DFT results

crystal, space group, case, theory, remark, result, observed
SrIr2, Fd-3m, -, r²SCAN, -, mean density of states in a window of roughly ±0.2 eV centred on EF 0.965 states/eV per atom, -
kappa-carbide Co3AlC, -, +4.5% shear deformation between [110] and [001], GGA-PBEsol, doubtful, mean density of states in a window of roughly ±0.2 eV centred on EF 0.503 states/eV per atom, -
Y4Pd4AlBi, P4/m, +1.5% uniaxial strain along [100], AM05, -, mean density of states in a window of roughly ±0.2 eV centred on EF 0.584 states/eV per atom, -
Ag2In3, "C2/m, no. 12", at a pressure of 0.5 GPa, GGA-PBEsol, "doubtful: the k-mesh, or the interpolation on it, may be too coarse", mean density of states in a window of roughly ±0.2 eV centred on EF 0.359 states/eV per atom, -
CoIr2Si6, "P-3m1, no. 164", uniaxial strain ∥ [1-100]: -2%, vdW-DF, -, mean density of states in a window of roughly ±0.2 eV centred on EF 0.333 states/eV per atom, -
Mn2NiAuPb2, R3m, -, GGA-PBE, -, mean density of states in a window of roughly ±0.2 eV centred on EF 0.491 states/eV per atom; spin polarization ratio near the Fermi energy -5.54 %; highest spin magnetic moment among all atomic sites 3.955 μ_B, -
Al (aluminium), "Fm-3m, no. 225", -, GGA-PBEsol, -, mean density of states in a window of roughly ±0.2 eV centred on EF 0.384 states/eV per atom; Fermi velocity averaged over the Fermi surface 14.93 10⁵ m/s; GH 34.90 GPa; VRH Young's modulus 91.82 GPa; stiffness matrix element C11 122.0 GPa; stiffness matrix element C12 63.47 GPa, "shear modulus = 26 GPa (typical value), Young's modulus = 70 GPa (thin rod), C11 = 108 GPa (fcc, single crystal, 298 K), C12 = 61.3 GPa (fcc)"
LiPt6Cd, P4/mmm, -, GGA-PBE, -, mean density of states in a window of roughly ±0.2 eV centred on EF 0.703 states/eV per atom, -
CoPt2Al, "P3m1, no. 156", at a pressure of 10 GPa, GGA-PBEsol, -, mean density of states in a window of roughly ±0.2 eV centred on EF 0.967 states/eV per atom; Fermi velocity averaged over the Fermi surface 3.102 10⁵ m/s; spin polarization ratio near the Fermi energy -40.17 %; highest spin magnetic moment among all atomic sites 1.130 μ_B, -
BiRuO3, "R3c, no. 161", +4.5% shear deformation between [0001] and [1-100], r²SCAN, -, mean density of states in a window of roughly ±0.2 eV centred on EF 0.623 states/eV per atom; E_strain 6.513 meV/atom; σ_shear 3.817 GPa, -
1T-tantalum disulphide, "P-3m1, no. 164", at a pressure of 2 GPa, PBE+D3(BJ), -, mean density of states in a window of roughly ±0.2 eV centred on EF 0.446 states/eV per atom; Fermi velocity averaged over the Fermi surface 5.826 10⁵ m/s; orientationally averaged unscreened plasma frequency 5.002 eV; intraband plasma energy for polarisation parallel to the basal plane 5.757 eV; Drude plasma frequency for light polarized along c 2.960 eV; mean ρ0 × λ over crystal directions 12.39 10⁻¹⁶ Ω m², "TaS2 (P63/mmc): plasma energy = 2.98 eV (roughly, in the basal plane, from the integrated optical conductivity, on a single crystal); TaS2 (P63/mmc) at ambient pressure: plasma energy = 2.98 eV (single crystal, in the basal plane, in-plane reflectivity)"
SiIn, P63mc, -, GGA-PBEsol, -, mean density of states in a window of roughly ±0.2 eV centred on EF 0.444 states/eV per atom; Fermi velocity averaged over the Fermi surface 8.236 10⁵ m/s; total energy with respect to the I-4m2 structure 119.1 meV/atom, -
fcc cobalt metal, -, -, LDA, -, mean density of states in a window of roughly ±0.2 eV centred on EF 1.302 states/eV per atom; Fermi velocity averaged over the Fermi surface 3.367 10⁵ m/s; GH 127.6 GPa; VRH Young's modulus 330.9 GPa; stiffness matrix element C11 370.1 GPa; stiffness matrix element C12 221.7 GPa, "Young's modulus = 199.7 GPa (β (fcc), 298 K), C11 = 225 GPa (298 K), C12 = 160 GPa (298 K); Co (P63/mmc): shear modulus = 74.82 GPa (polycrystal, 298 K)"
In2B2PAs3, R3m, -, LDA, -, mean density of states in a window of roughly ±0.2 eV centred on EF 0.190 states/eV per atom, -
RuMo4, "I4/mmm, no. 139", -, GGA-PBE, -, mean density of states in a window of roughly ±0.2 eV centred on EF 0.863 states/eV per atom, -
TiTaNbC3, "I4mm, no. 107", -, LDA, -, mean density of states in a window of roughly ±0.2 eV centred on EF 0.323 states/eV per atom, -